Computed values

r2SCAN+rVV10 predicts that trigonal CoPd3Sn4 (P-3m1) has an energy of formation of -0.36 eV per atom.

HSE06 gives rhombohedral ordered K0.5Li0.5NbS3 (R3) (+1% biaxial strain in the (10-10) plane) a calculated smallest direct gap of 2.111 eV.

LDA gives tetragonal Ti3Pt4Bi4 (I-42m) (remark: doubtful: the gap is so narrow that the bands may be inverted) a hole mass (harmonic mean over directions) of 0.570 m_e.

PET-OMAD-S (machine-learned potential) gives monoclinic Zr3In2S6 (C2/m) (-2.25% biaxial strain in the (010) plane, other dimensions held) an energy relative to the unstrained cell of 7.900 meV/atom and a mean in-plane stress, positive in tension of -2.614 GPa.

SG4 predicts that orthorhombic ordered Ca4Mg2.5Zn0.5 (Cmmm) (at 4 GPa) has a density of states within about 0.4 eV of the Fermi level of 0.786 states/eV per atom.

SevenNet-0 (machine-learned potential) predicts that NbNiSi (P4/nmm) has a bulk modulus of 197 GPa.

PET-OMat-S (machine-learned potential) predicts that NbW2Ge2Si4 (Fmm2) (-2.25% uniaxial strain along [010]) has a volume of 14.4 Å³ per atom.

HSE06 gives rhombohedral BiFeO3 (R3c) a calculated smallest direct gap of 3.567 eV and a largest spin moment on one atom of 4.065 μB. When BiFeO3 (R3c) is measured, the ordered moment is 4.11 μB (rhombohedrally distorted perovskite, single crystal, for Fe).

HSE06 gives InGaZnO4 (R3m) (+1% biaxial strain in the (10-10) plane) a lattice constant c of 26.11 Å, a density of 6.295 g/cm³, a mean distance to the nearest neighbour of 1.993 Å, a shortest distance from O to its first shell of neighbours of 1.909 Å, a longest distance from O to its first shell of neighbours of 2.202 Å and a strain normal to the (10-10) plane of -1.010 %. Measurements on InGaZnO4 (amorphous) find a density of 5.9 g/cm³ (film, X-ray reflectivity).

r²SCAN predicts that orthorhombic Cd2HgSe3 (Imm2) has a bulk modulus of 51 GPa.

HSE06 predicts that Ta3Nb4 (I4/mmm) has a volume of 17.9 Å³ per atom.

PBEsol gives tetragonal aluminum sulfide (I41md) a hole mass (harmonic mean over directions) of 0.757 m_e, a shear modulus (Hill average) of 18.92 GPa, a Young's modulus (Hill average) of 47.12 GPa, an elastic constant C11 of 77.99 GPa and an elastic constant C12 of 11.18 GPa.

r²SCAN predicts that hexagonal Sc3Pd2GaSn3 (P-6) has a density of 7.109 g/cm³, a mean distance to the nearest neighbour of 2.748 Å, a lattice constant a of 7.145 Å, a lattice constant c of 4.087 Å and a mean distance from the Sn site to its 12 nearest neighbours of 3.059 Å.

LDA predicts that tetragonal Mg4CuGa (I422) has a density of states within about 0.2 eV of the Fermi level of 0.365 states/eV per atom.

r2SCAN+D4 gives LiZnIn2 (R-3m) (remark: doubtful) a mean Fermi velocity of 9.338 10⁵ m/s.

HSE06 predicts that orthorhombic SrSn2Se3 (Immm) (+2.4% uniaxial strain along [010], other dimensions held) has a calculated smallest direct gap of 1.227 eV, an energy relative to the unstrained cell of 5.242 meV/atom and a uniaxial stress, positive in tension of 2.510 GPa.

r²SCAN predicts that rhombohedral Ga2STe2 (R-3m) (on the lattice of Sb2STe2) has a calculated band gap of 0.00 eV.

MN15-L gives trigonal Hf3SSeTe4 (P3m1) (at 4 GPa) a density of states within about 0.2 eV of the Fermi level of 0.206 states/eV per atom.

PBEsol predicts that cubic Mn2CoIn (F-43m) (-1.2% biaxial strain in the (001) plane) (remark: doubtful) has a density of states within about 0.2 eV of the Fermi level of 0.579 states/eV per atom, a mean Fermi velocity of 1.781 10⁵ m/s, a spin polarisation near the Fermi level of 12.40 %, a largest spin moment on one atom of 3.068 μB, an energy relative to the unstrained cell of 1.650 meV/atom and a mean in-plane stress, positive in tension of -1.308 GPa.

optB88-vdW gives monoclinic rubidium tetrachloroaurate (P21/c) a volume of 29.2 Å³ per atom. As measured, RbAuCl4 (C2/c) has a volume of 29.33 Å³/atom (diffraction).

PBEsol gives Au2Mo2O7 (P-1) a density of 6.966 g/cm³, a lattice constant a of 6.365 Å and a mean distance from the Au site to its first shell of neighbours of 2.498 Å.

PBEsol predicts that A-type dysprosium oxide has a volume of 13.2 Å³ per atom. In experiments on Dy2O3 (Ia-3), the volume is 15.01 Å³/atom (diffraction).

TASK predicts that tetragonal Zn4O3S (I-42m) has a hole mass (harmonic mean over directions) of 0.751 m_e.

PET-MAD-S 1.6 (machine-learned potential) predicts that monoclinic ordered Ga0.8Al0.2Sb (Cm) (+1.6% biaxial strain in the (11-20) plane) has a volume of 29.7 Å³ per atom.